Computed values

monoclinic Rb2Nb3Tc3Te6 (Pm, no. 6) / r2SCAN / crystallographic density Dx 6.17 g/cm3 / energy relative to the most stable decomposition products -69 meV atom⁻¹ / E_coh 4.51 eV/atom
Zr5Bi3 (C2/c) / PBE / magnetic moment 0.0 μB per atom
sapphire (aluminum(III) oxide), gap: HSE06 / the Bethe-Salpeter equation (on r2SCAN's bands) / lowest singlet exciton binding energy from the Bethe–Salpeter equation 0.510 eV / energy separation from S1 to the first bright excitonic state 0.000 meV / total oscillator strength of the first bright excitonic transition 2.18 per nm³ / first bright exciton's oscillator strength in its most strongly absorbed polarisation 6.5 per nm³ [measured: exciton binding = 0.13 eV (from a model of the critical points, by vacuum ultraviolet spectroscopy)]
rhombohedral vanadium phosphorus triselenide (R-3, no. 148) / HSE06+D3 / atomic volume 21 Å3/atom
monoclinic KHg5Cl11 (C2/m, no. 12) / HSE06 / computed band-gap energy 3.9 eV
tetragonal AgBa2AsO6 (I4/m, no. 87) / r2SCAN / crystallographic density Dx 6.72 g/cm3 / energy relative to the most stable decomposition products 226 meV atom⁻¹ / E_coh 4.48 eV/atom
HoHSe (P-6m2) / r2SCAN / enthalpy of formation -1.7 eV/atom
orthorhombic CsLiHfSe2S (Cmcm, no. 63) / r2SCAN / incompressibility 35 GPa
tetragonal silver tetrachloroaluminate (I-4, no. 82) / HSE06 / computed minimum direct band gap 5.33 eV
tetragonal barium triselenide (P-421m, no. 113) / PBE / magnetic moment 0.0 μB per atom
orthorhombic manganese(II) metaphosphate (Ibam, no. 72) / r2SCAN+rVV10 / maximum on-site magnetic moment 4.06 μ_B / saturation magnetization 0.00 T / min(E_non-FM) − EFM -5.3 meV per magnetic atom
Pb3W2Tc2O13 (P1) / r2SCAN+U / maximum on-site magnetic moment 1.51 μ_B / saturation magnetization 0.00 T / min(E_non-FM) − EFM -63 meV per magnetic atom
L21 Fe2VAl / r2SCAN / computed minimum direct band gap 0.45 eV
cubic Ni5Co4Se8 (F-43m, no. 216) / PBE / G-modulus 31 GPa / Young's modulus (Y) 84 GPa
orthorhombic LuCoSi2 (Cmcm, no. 63) / r2SCAN / crystallographic density Dx 8.03 g/cm3 / energy relative to the most stable decomposition products 58 meV atom⁻¹ / E_coh 5.26 eV/atom / N(EF) 0.29 per eV per atom
Fe2VO5 (P-1) / r2SCAN+rVV10 / enthalpy of formation -2.1 eV/atom